Calculations on the (11-20) TaVN2 surface (space group P-6m2) (7.2 Å thick film) with PBE yield a mean distance to the nearest neighbour of 2.038 Å, a distance between the film's outermost nuclei of 5.719 Å and a shortest distance between two atoms of 1.922 Å. Calculations on a slab cut parallel to the (111) plane of IrSi2 (t ≈ 10 Å, outermost Si atoms replaced with Al) with LDA yield a density of states within about 0.2 eV of the Fermi level of 0.434 states/eV per atom. With PBE, we obtain for a V_Ge^{0} center (site 4 of 5) in ordered Sn0.2Si0.3Ge0.5 (space group Cm) (periodic cell with 30 atoms) (remark: doubtful) a net spin moment of the cell of 0.378 μB and a largest spin moment on one atom of 0.063 μB. Calculations on a sheet of WMoTe4 (space group Cm) (2 layers) with rev-vdW-DF2 (remark: doubtful) yield an ionization potential of 4.73 eV. Calculations on the (11-20) ordered In0.5Al0.5P0.5As0.5 surface (space group P3m1) (8.1 Å thick film) with PBE+D3(BJ) yield an ionization potential of 5.31 eV. With PBE+D3(BJ), we obtain for an ultrathin sheet of ordered GaTeCl0.5I0.5 (space group P2/m) (number of layers: 2) a theoretical band gap of 1.63 eV. Calculations on PbCdS2 (space group R-3m) with PBE+D3 yield a volume of 23.4 Å³/atom. Calculations on ZrGa3 (space group I4/mmm) with PBE yield a lattice constant a of 3.916 Å, a lattice constant c of 9.174 Å, a density of 7.090 g/cm³, a mean distance to the nearest neighbour of 2.769 Å and a shortest distance between two atoms of 2.769 Å. When it is measured, a = 3.971, c = 8.729 Å (diffraction). Calculations on an ultrathin sheet of BiSbSTe2 (space group R3m) (number of layers: 2) with HSE06@PBE yield a theoretical band gap of 0.78 eV. With r2SCAN, we obtain for a V_Cu^{0} center in CuAl7 (space group P2/m) (periodic cell with 32 atoms) a density of states within about 0.4 eV of the Fermi level of 0.362 states/eV per atom. Calculations on the (001) WGeSi surface (space group Cmcm) (9.2 Å thick film) with PW91 yield a density of states within about 0.2 eV of the Fermi level of 0.577 states/eV per atom. With PBEsol, we obtain for Al2CTe (space group R3m) a lattice constant a of 3.626 Å and a lattice constant c of 19.98 Å. With r2SCAN, we obtain for the (001) orthorhombic perovskite magnesium metagermanate surface (5.0 Å thick film) a surface energy of 1.43 J/m2. Calculations on a V_Nb^{0} center (site 1 of 3) in Nb6AlSiC4 (space group P-6m2) (periodic cell with 48 atoms) with r2SCAN yield a density of states within about 0.4 eV of the Fermi level of 0.353 states/eV per atom. With LDA, we obtain for a Bi_Se center in a sheet of SiSSe (1 of 12 replaced) (remark: doubtful) a work function of 5.26 eV. With PBEsol, we obtain for a neutral Al vacancy (site 1 of 3) in GaAl3N4 (space group P3m1) (under +3% of biaxial strain in the (0001) plane, 32-atom cell) a net spin moment of the cell of 1.062 μB and a largest spin moment on one atom of 0.399 μB. With HSE06@PBE, we obtain for ordered Ge1.5Si1.5N4 (space group Pm) a theoretical widest gap near the Fermi level of 4.836 eV and a theoretical gap between filled and empty levels of 4.836 eV. Calculations on FeCoNi (space group P3m1) with LDA yield a density of states within about 0.4 eV of the Fermi level of 1.338 states/eV per atom, a spin polarisation near the Fermi level of -35.36 % and a largest spin moment on one atom of 2.247 μB. With vdW-DF-cx, we obtain for an Au_Pd center in SrPd2Ge2 (space group I4/mmm) (1 of 10 replaced) (remark: doubtful: it includes the strain energy of another functional's geometry) a substitution energy of 0.54 eV. With r2SCAN, we obtain for the (11-20) NiCuSb2 surface (space group P-3m1) (6.1 Å thick film) a theoretical band gap of 0.00 eV. Calculations on NiPS (space group P2_13) with LDA yield a density of states within about 0.4 eV of the Fermi level of 0.519 states/eV per atom. With r2SCAN+rVV10, we obtain for the (001) surface of V2Cl (space group C222) (11.5 Å film) a work function of 4.56 eV. With PBEsol+D3, we obtain for Si12CN15 (space group P-6) a largest spin moment on one atom of 0.663 μB. Calculations on TiMoN (space group Imma) with SevenNet-l3i5 (machine-learned potential) yield a volume of 12.1 Å³/atom.